Computed values

* Ge1 O4 Si1 (P2₁/c), (001) surface, 7.0 Å thick film: DFT-PBE IP 7.20 eV
* Ge1 S4 Sn1 (P2/m), 2D form, 3-layer: PBE+D3 IP 6.45 eV
* Hf5 Te4 (I4/m), (001) surface, 3.8 Å thick film: DFT-PBE IP 3.85 eV
* portlandite (CaH₂O₂), 2D form, 2-layer: r²SCAN+D3(BJ) IP 5.12 eV
* Hf1 O4 V1 (P2₁), (001) surface, 9.9 Å thick film: DFT-HSE06 (remark: doubtful: the step to a band edge, which was taken from another method's bands, may not hold here) IP 4.29 eV
* Al4 As1 P2 Sb1 (Cm), (010) surface, 4.1 Å thick film: HSE06@PBE IP 6.08 eV
* Bi1 Sb1 Te3 (P2₁/m), 2D form, number of layers: 1: r²SCAN+D3(BJ) IP 5.27 eV
* Ge1 Si2 (C2/c), (001) surface, slab thickness 9.7 Å, H-passivated: DFT-PBE IP 4.55 eV
* monoclinic gallium oxide, (100) surface, 11.9 Å thick film: DFT-r2SCAN IP 7.32 eV
* rock-salt rubidium fluoride (Fm3̄m), (001) surface, 14.4 Å thick film: SCAN IP 6.07 eV
* CuPt-ordered InAlP₂, (112̄0) surface, 8.0 Å thick film: HSE06@PBE IP 5.94 eV
* Bi1 S1 Sb1 Te2 (C2/m), (010) surface, 4.2 Å thick film: DFT-PBE IP 5.08 eV
* Ga3SbAs2 (P3m1), (11-20) surface, 8.4 Å film: DFT-PBE IP 4.78 eV
* Cd2HgTe3 (I-4m2), (100) surface, 9.4 Å film: DFT-PBE IP 5.19 eV
* HfZrO4 (P21/c), (010) surface, 7.3 Å film: DFT-PBEsol IP 7.49 eV
* rutile titanium dioxide, (100) surface, 7.0 Å thick film: DFT-PBE IP 7.75 eV [experimental value: TiO2 (P42/mnm): ionisation energy = 7.36 eV (single crystal, (001) face, photoelectron spectroscopy)]
* orthorhombic magnesium silicon nitride (Pna2₁), (010) surface, 16.2 Å thick film: optB88-vdW IP 5.59 eV
* w-boron nitride (P6₃mc), (101̄0) surface, 8.8 Å thick film: DFT-PBE IP 6.33 eV
* Al1 B1 N2 (P3m1), (112̄0) surface, 10.0 Å thick film: DFT-PBEsol IP 5.08 eV
* 3R-gallium selenide, 2D form, number of layers: 1: r²SCAN+rVV10 IP 6.15 eV [experimental value: GaSe (P-6m2): ionisation energy = 5.4 eV (ultraviolet photoemission in ultrahigh vacuum)]
* Ge1 S1 Sn1 Te1 (R3m), (112̄0) surface, 8.2 Å thick film: DFT-PBEsol IP 4.72 eV
* Sb2 Sn1 Te4 (R3̄m), 2D form, 2-layer: rev-vdW-DF2 IP 4.87 eV
* PbSe, (110) film, about 13 Å thick, with Cd for the outermost Pb: r²SCAN+rVV10 IP 5.26 eV
* Ge3 Si2 Sn1 (Imm2), (010) surface, slab thickness 6.1 Å, H-passivated: DFT-r2SCAN IP 4.38 eV
* BiSbS2Te, sheet: DFT-PBEsol IP 6.01 eV
* As2 In6 P3 Sb1 (P31m), (101̄0) surface, 19.2 Å thick film: HSE06+D3(BJ)-ATM IP 5.16 eV
* In2SeS (Cm), sheet, 1 layer: PBE+D3(BJ) (remark: doubtful) IP 6.12 eV
* tin selenide, 2D form: revTPSS IP 4.18 eV
* ZnBi (Pbca), (001) surface, 8.2 Å film: DFT (LDA) (remark: doubtful: the k-points may have missed a band edge, or a crossing of bands) IP 4.35 eV
* β-germanium nitride (P6₃/m), (0001) surface, 7.7 Å thick film: DFT-r2SCAN IP 6.22 eV
* InAl2P3, (010) film, about 12 Å thick ({110} on the underlying cubic axes), with N for the outermost P: DFT-PBE IP 4.80 eV
* hexagonal diamond silicon (P6₃/mmc), (101̄1) surface, slab thickness 10.3 Å, H-passivated: PW91 IP 4.69 eV